We ran AK13 on TaNbVO$_{6}$ (#8) and found that its largest on-site spin moment is 2.755 μ_B.
We ran PET-OMat-S (machine-learned potential) on a Cd$_{3}$SnSe$_{4}$(100) slab (#121) (6.2 Å film) and found that its surface energy γ is 0.42 J/m².
We ran MACE-MPA-0 (machine-learned potential) on Ti substituting for Mo (8-fold site) in Nb3WMo2Co7 (R3m) (1 in 8) and found that its substitution energy E$_{sub}$ is -0.21 eV.
When a neutral missing magnesium atom in KMgCuS$_{2}$ (#13) (40-atom cell, from the pure elements) is calculated with LDA (remark: doubtful: it includes the strain energy of another functional's geometry), the defect formation enthalpy ΔH$_{f}$ is 4.78 eV.
When neutral sulfur on the tin site (site 2 of 2) in Zr$_{2}$Sn$_{3}$S$_{10}$ (#164) (45-atom cell) is calculated with r2SCAN+D3(BJ), the mean outward displacement of first-shell atoms from the defect site is -0.093 Å and the maximum host-atom displacement Δr$_{max}$ is 0.097 Å.
We ran r2SCAN+rVV10 on a neutral missing nickel atom in CaNiSi$_{3}$ (#107) (25-atom cell) and found that its density of electronic states g(E) within roughly 0.4 eV on either side of the Fermi level is 0.284 states/eV per atom.
When a nanosheet of Pd$_{2}$GeO$_{6}$ (#12) (1 layer) is calculated with rVV10, the ΔE$_{f}$ is -0.79 eV/atom.
When a Zr$_{2}$Ge(100) slab (#139) (3.9 Å film) is calculated with r2SCAN, the mean nearest-neighbour distance is 2.722 Å, the distance between the top and bottom atomic planes of the slab is 2.544 Å and the minimum interatomic distance is 2.675 Å.
We ran r2SCAN on an indium-on-gallium substitution in MnRh$_{2}$Ga (#123) (1 in 8) and found that its unit cell dimension a is 4.269 Å, its unit cell dimension c is 3.049 Å, its average nearest-neighbor distance at the 8-coordinate dopant site is 2.689 Å and its relative change in volume per atom is 1.499 %.
We ran r2SCAN on a MgRhCuSn(110) slab (#216) (6.7 Å film) and found that its surface energy γ is 1.04 J/m².
When a phosphorus-on-sulfur substitution (site 5 of 8) in Mg$_{3}$Zn$_{5}$S$_{8}$ (#156) (1 in 24) is calculated with LDA, the total magnetization of the cell is 1 μ_B and the largest on-site spin moment is 0.600 μ_B.
We ran SevenNet-l3i5 (machine-learned potential) on YTi2Ni9 (R-3m) and found that its mean atomic volume is 12.9 Å³ per atom.
We ran HSE06 on a Ti$_{2}$Ta$_{2}$Ru$_{3}$Cu(11$\bar{2}$0) slab (#160) (10.9 Å film) (remark: doubtful: it includes the strain energy of another functional's geometry) and found that its surface energy γ is 2.35 J/m².
When an aluminum-on-tin substitution in TiSnS$_{4}$ (#17) (1 in 4) is calculated with rMS-RPBEl (remark: doubtful: it relaxed to a cell whose proportions differ from the given one's by over 8%), the total magnetization of the cell is 0.999 μ_B and the largest on-site spin moment is 0.302 μ_B.
When a (11$\bar{2}$0)-cut slab of CaZrP$_{2}$ (about 9 Å thick (on the ordered crystal's own axes)) is calculated with PBEsol, the density of electronic states g(E) within roughly 0.2 eV on either side of the Fermi level is 0.263 states/eV per atom.
We ran optB88-vdW on a Pt$_{2}$CuZn(11$\bar{2}$0) slab (#166) (4.1 Å film) and found that its theoretical E$_{gap}$ is 0.00 eV.
When SrCF (C2/m) is calculated with PBEsol+D3(BJ), the conduction-band effective mass is 0.88 m_e.
We ran PBEsol on Hf$_{2}$CN (#129) and found that its mean atomic volume is 11.8 Å³ per atom.
When a Sn$_{2}$Ge$_{3}$Se$_{4}$Te(010) slab (#8) (4.1 Å film) is calculated with HSE06, the ionization potential is 5.19 eV.
We ran r2SCAN+SOC on BaAuGe (#187) and found that its theoretical E$_{gap}$ is 0.00 eV.
Experimentally, bulk CsCu5Se3 (Pmma) has a band gap of 1.4 eV (optical absorption). When a CsCu$_{5}$Se$_{3}$(100) slab (#51) (9.9 Å film) is calculated with PBEsol, the theoretical E$_{gap}$ is 0.00 eV.
We ran PBEsol on a (001)-cut slab of Ba$_{2}$CuP$_{2}$O$_{8}$ (about 13 Å thick, with Se for the outermost O) and found that its CBM depth below vacuum is 5.89 eV.
We ran PBEsol on V$_{5}$Cr (#194) and found that its density of electronic states g(E) within roughly 0.4 eV on either side of the Fermi level is 0.723 states/eV per atom.
We ran PBEsol on the neutral silver self-interstitial in AgCuIn$_{4}$ (#69) (24-atom cell) (remark: doubtful) and found that its density of electronic states g(E) within roughly 0.4 eV on either side of the Fermi level is 0.296 states/eV per atom.